Simulation summary

| Crystal | Space group | System | Functional | Volume [Å³/atom] | expt. |
|---|---|---|---|---|---|
| HfZr3S8 | Amm2 | - | SevenNet-l3i5 (machine-learned potential) | 21.2 | - |
| Ge₂Sb₂S₅ | No. 8 | -1% biaxial strain in the (001) plane | DFT (PBEsol) | 22.0 | - |
| 8H-zinc sulfide | - | - | DFT (PBE) | 20.2 | volume = 19.71 Å³/atom (8-layer polytype, diffraction) |
| W₂MoO₉ | No. 164 | +3.6% biaxial strain in the (0001) plane | MACE-MPA-0 (machine-learned potential) | 14.8 | - |
| TiPtSi | No. 216 | - | DFT (PBE) | 17.2 | - |
| cristobalite-type aluminum phosphate | No. 82 | - | PW91 | 14.9 | AlPO4 (P3121): volume = 12.86 Å³/atom (diffraction) |
| Si₅C₃ | No. 6 | - | rev-vdW-DF2 | 12.8 | - |
| PZT 50/50 | No. 99 | - | DFT-LDA | 13.0 | - |